Benchmark for Yb3Pt4 (R-3)

Volume
- calculated, r²SCAN: 19.91 Å³/atom
- measured: 19.28 Å³/atom (diffraction)

Lattice constant c
- calculated, r²SCAN: 5.64 Å
- measured: 5.629 Å (diffraction)